Calculated properties

Formula  Space group  Functional  Remark  Computed band gap [eV]  observed
MgGa$_2$GeN$_4$  I-42m, no. 121  HSE06  -  3.43  -
GaBr  Cmcm, no. 63  r2SCAN+rVV10  -  1.35  -
Hg3Zn3Se4S2  I-42d  DD-r2SCANH with spin-orbit coupling  -  1.24  -
Nd2O3  P-3m1  HSE06  4f levels left out  5.26  band gap 4.7 eV (single crystal, optical absorption edge)
AgNiF$_3$  Cmcm, no. 63  r2SCAN  -  1.96  -
Zn$_{28}$PdO$_{30}$  P31m, no. 157  r2SCAN  -  0.69  -
Bi$_4$Ti$_3$O$_{12}$  Pc, no. 7  DD-r2SCANH with spin-orbit coupling  -  3.78  Bi4Ti3O12 (phase not stated): band gap 2.9 eV (photocatalyst sample)
zinc-blende GaN  -  HSE06+D3  -  3.17  band gap 3.3 eV (zincblende, 0 K, direct)
KNaTeOF$_6$  P2$_1$/c, no. 14  r2SCAN  -  3.53  -
CuReO$_4$  Fd-3m, no. 227  HSE06  -  3.05  -
MgSnN$_2$  Fd-3m, no. 227  HSE06  -  3.19  MgSnN2 (alloy, Fm-3m): band gap 2.3 eV
KHg$_2$AlS$_4$  I-42m, no. 121  HSE06  -  0.86  -
AgBeGaO$_3$  R3m, no. 160  HSE06  -  2.80  -
SrMg$_2$As$_2$  P6$_3$/mmc, no. 194  HSE06  -  1.69  -
Ba$_{24}$IrO(BO$_2$)(BO$_3$)$_7$P$_7$  Cm, no. 8  HSE06  -  1.19  -
ScVO3  Ibca  HSE06  -  2.51  -